First-principles data

formula	space group	system	method	remark	result	experiment
Hf5Ge3(112) slab	No. 140	-	r²SCAN	-	surface energy 1.85 J/m²	-
Co4GaGe3	No. 146	-	r2SCAN+DMFT at 600 K with a fixed double counting	with mostly assumed scattering	S²σ (paramagnetic, DMFT, T = 600 K) 0.1 μW/(cm K²)	-
KTbTe4	No. 125	-	PBEsol	-	incompressibility 30 GPa	-
SrCu4Si2(010) slab	No. 65	-	r²SCAN	-	work function Φ 1.76 eV	-
Na3AlAs2	No. 72	temperature: 300	Boltzmann equation in the hybrid HSE06	-	mean phonon thermal conductivity at 300 K from Boltzmann transport with the HSE06 hybrid functional 1.08 W/m·K; lowest directional lattice thermal conductivity at 300 K from the Boltzmann transport equation with HSE06 0.95 W/m·K; max-to-min anisotropy ratio of the phonon thermal conductivity at 300 K from HSE06 BTE calculations 1.39; phonon ⟨Γ/ω⟩ at 300 K (HSE06, BTE) 6.50 %; wave-like tunneling fraction of κL at 300 K from the Boltzmann transport equation with HSE06 21.00 %	-
Mg3Ag2	No. 139	-	r²SCAN	-	r2SCAN resistivity of a square wire of width 8 nm at 300 K, including any spin-orbit correction 14.3 micro-ohm cm; τ_Drude (300 K, r2SCAN, SOC-corrected where applicable) 18.6 fs; r2SCAN Ziman electron-phonon resistivity at 77 K, SOC-corrected where applicable 0.81 micro-ohm cm; Drude plasma energy at the r2SCAN level, with any correction for the spin-orbit interaction 7.77 eV; d ln ρe-ph/dT at T = 300 K (r2SCAN, SOC-corrected where applicable) 0.356 % per K; ratio of the largest to the smallest principal resistivity 1.09	-
YGaTeO6	No. 163	-	r²SCAN	-	lattice contribution to the thermal conductivity at 300 K, maximized over direction (Boltzmann equation, r2SCAN functional) 11.61 W/m·K	-
Mg2ZnAs2	No. 156	-	TASK	-	calculated direct–fundamental bandgap difference (TASK) 0.09 eV	-
Ba3LaO4	C2/m	(001) surface	r²SCAN	-	surface energy 0.44 J/m²	-
ordered Ge0.125Si0.875	No. 215	-	r²SCAN	-	high-frequency dielectric constant 12.04; frequency of the lowest-lying optic mode at the zone centre 129 cm⁻¹; highest optical phonon frequency for q → 0 including the nonanalytic term 507 cm⁻¹	-
La3In2Ga3O12	Ia-3d	-	r²SCAN	-	volume per atom 13.6 Å³ per atom	-
Y6N5	No. 12	-	r²SCAN	-	D_calc 5.61 g cm⁻³; energy relative to the most stable decomposition products 10 meV per atom; cohesion energy 6.20 eV per atom; total DOS at the Fermi energy 0.19 per eV per atom	-
defect chalcopyrite ZnGa2Se4	No. 82	-	r²SCAN	-	calculated smallest valence-to-conduction band separation at the same k-point 2.04 eV	band gap 2.47 eV (powder, 295 K, diffuse reflectance)
InSb3S6	No. 36	-	HSE06	-	calculated band gap 2.01 eV	-
Ca5MnO6	No. 12	-	r²SCAN	-	E_f -2.98 eV per atom	-
2H-SiC	-	-	Boltzmann equation in r2SCAN	-	proportion of κL due to wave-like phonon tunnelling at 300 K (Boltzmann equation, r2SCAN) 0.01 %; max-to-min anisotropy ratio of the phonon thermal conductivity at 300 K from r²SCAN BTE calculations 1.17; worst-direction phonon thermal conductivity kph at 300 K (Boltzmann transport, r2SCAN) 428.99 W/m·K; r2SCAN average phonon linewidth-to-frequency ratio at 300 K 0.1 %; orientationally averaged κ_lat at 300 K from r2SCAN 477.4 W/m·K	SiC (4H, P63mc): thermal conductivity 4.9 W/(cm K) (298 K, high purity)
Ti2FeRu2Rh3B2	No. 55	-	r²SCAN	the magnetic order is undecided	site magnetic moment (max.) 3.39 Bohr magnetons; μ0M 0.42 T; abs((N_↑ − N_↓)/(N_↑ + N_↓)) at EF 33 %; energy gain of the FM state over the most stable alternative spin configuration 3 meV per magnetic atom	Ti2FeRu2Rh3B2 (P4/mbm): saturation moment per atom 0.22 μB (5 K, at 7 T)
CuMg30MnO32	P4/mmm	-	Boltzmann equation in r2SCAN+U	-	mean fractional linewidth ⟨Γ/ω⟩ at T = 300 K from the r2SCAN+U phonon Boltzmann equation 0.88 %	-
Sc4BS3	R-3m	-	r²SCAN	-	volume per atom 17.2 Å³ per atom	-
La3SiN	Pnma	-	r²SCAN	-	D_calc 6.03 g cm⁻³; energy relative to the most stable decomposition products 22 meV per atom; cohesion energy 5.21 eV per atom; total DOS at the Fermi energy 0.82 per eV per atom	-
Cu3Al3SiSe8	P-4	-	HSE06	-	volume per atom 22.6 Å³ per atom	-
RbAgPS3	No. 14	-	HSE06	-	calculated smallest valence-to-conduction band separation at the same k-point 3.46 eV; calculated band gap in the presence of spin-orbit coupling 3.31 eV	-
HgSn2Bi2	I4/mmm	-	r2SCAN+rVV10, with independent particles	-	optical constant k of the film at 248 nm 2.86; film n at 248 nm 0.88	-
Cr5Ga	No. 65	-	r²SCAN	-	photon-energy span of the hyperbolic band 0.00 eV; chroma in the L*a*b* color space 2; perceptual lightness L* 75; redness (a*) 2; b* color value (+ yellow, − blue) -1; fraction of incident solar radiation absorbed by a flat surface 46 %	-
La2MgGeO6	No. 14	-	PBEsol	-	D_calc 6.70 g cm⁻³; energy relative to the most stable decomposition products -33 meV per atom	-
Ca2AgGa7(100) slab	No. 115	-	r²SCAN	-	surface energy 0.89 J/m²	-
V6Mo(3-2-12) slab	No. 148	-	r²SCAN	-	work function Φ 3.89 eV	-
CdBeS2	No. 122	-	r²SCAN	-	volume per atom 19.1 Å³ per atom	-
CuIn3P2S2	No. 115	-	r2SCAN+rVV10	-	a-axis lattice thermal conductivity at 300 K (r2SCAN, phonon BTE) 9.85 W/m·K; κL along b at 300 K (r2SCAN, phonon BTE) 9.85 W/m·K; c-axis lattice thermal conductivity at 300 K from the Boltzmann transport equation with r2SCAN 7.50 W/m·K; r2SCAN BTE mean free path Λ50 at 50% thermal conductivity accumulation at 300 K 151.9 nm; Tr(κL)/3 of the isotopically pure material at 300 K (BTE, r2SCAN functional) 9.10 W/m·K; four-phonon scattering fraction for heat-carrying modes at 300 K from the Boltzmann transport equation with r2SCAN 18.9 %	-
NbVCo	No. 38	-	r²SCAN	-	site magnetic moment (max.) 1.48 Bohr magnetons; μ0M 0.00 T; abs((N_↑ − N_↓)/(N_↑ + N_↓)) at EF 0.00 %; energy gain of the FM state over the most stable alternative spin configuration -10 meV per magnetic atom	-
NdAlGe	I41md	-	Boltzmann equation in r2SCAN	without scattering by electrons; metallic, and in good metals electrons carry most of the heat; the lattice part leaves out scattering by electrons, so may be too high	max-to-min anisotropy ratio of the phonon thermal conductivity at 300 K from r²SCAN BTE calculations 1.10; worst-direction phonon thermal conductivity kph at 300 K (Boltzmann transport, r2SCAN) 6.65 W/m·K; orientationally averaged κ_lat at 300 K from r2SCAN 7.1 W/m·K	-
α-MnS	-	-	r²SCAN	-	rigidity modulus 48 GPa; elastic modulus 120 GPa	-